First-principles data

AuCu3-type PuAl₃
functional: LDA
net magnetic moment μ: 0.0 μB/atom

β-MnNi
functional: PBEsol+DMFT
max. long-lived d moment (PM state): 3.535 Bohr magnetons
instantaneous d-shell moment (maximum over sites): 3.686 Bohr magnetons

CoPt₂Pd [P4/mmm, #123], AFM ↑↓↑↓
functional: LDA
net magnetic moment μ: 0.0 μB/atom

TaMoN2 [P-3m1]
functional: LAK
electronic density of states near the Fermi level (within about 0.4 eV): 0.360 states/eV per atom

ordered Sn₀.₅Ge₀.₅S₂ [P-42c, #112]
functional: r2SCAN
lowest q = 0 optical phonon frequency ν_opt (minus sign if imaginary): 80.20 cm^-1

YGaCl₆ [R-3, #148]
functional: SevenNet-0 (machine-learned potential)
remark: without LO-TO splitting
highest phonon wavenumber at q = 0 (without LO–TO splitting): 300 cm^-1

NiPtCo₆ [P4/nmm, #129]
functional: r2SCAN
formation energy: -0.1 eV atom⁻¹

C₂HgN₂Se₂ [P2₁/c, #14]
functional: r²SCAN+D3(BJ)
conduction-band effective mass: 1.05 m_e

TiSnPtTe6 [Cm]
functional: HSE06
computed lowest direct band-gap energy E_dir: 0.745 eV

La2AgAuSn4 [Amm2], on the lattice of La2AgAuGa4
functional: LDA
electronic density of states near the Fermi level (within about 0.2 eV): 0.454 states/eV per atom

C8H10N2O6 [P1], -1.2% uniaxial strain along [100]
functional: HSE06+D3(BJ)
computed band gap: 4.4 eV

Ti₇NbS₈ [P-6m2, #187]
functional: PET-MAD-S 1.6 (machine-learned potential)
lowest q = 0 optical phonon frequency ν_opt (minus sign if imaginary): 149.2 cm^-1

Ru₂CoAgAl₆ [Amm2, #38]
functional: r2SCAN
volume per atom: 14 A^3/atom

Mg₃HfTi₂Ag₆ [Cmmm, #65]
functional: r2SCAN
unit cell dimension a: 4.348 angstrom
unit-cell parameter b: 13.02 angstrom
cell parameter along the c axis: 7.621 angstrom
ρ_calc: 7.653 g/cm3
mean nearest-neighbour distance: 2.866 angstrom
minimum first-shell distance around Mg: 2.859 angstrom

Sc₂InTe [P6₃/mmc, #194]
functional: PET-OMat-S (machine-learned potential)
volume per atom: 26 A^3/atom

sodium tantalum oxide [Cmcm, #63]
functional: MACE-MPA-0+D3(BJ) (machine-learned potential)
formation energy: -2.9 eV atom⁻¹
expt.: NaTaO3 (orthorhombic perovskite, Pnma): formation enthalpy -1378 kJ/mol (powder, 298 K, oxide melt solution calorimetry with thermochemical cycle)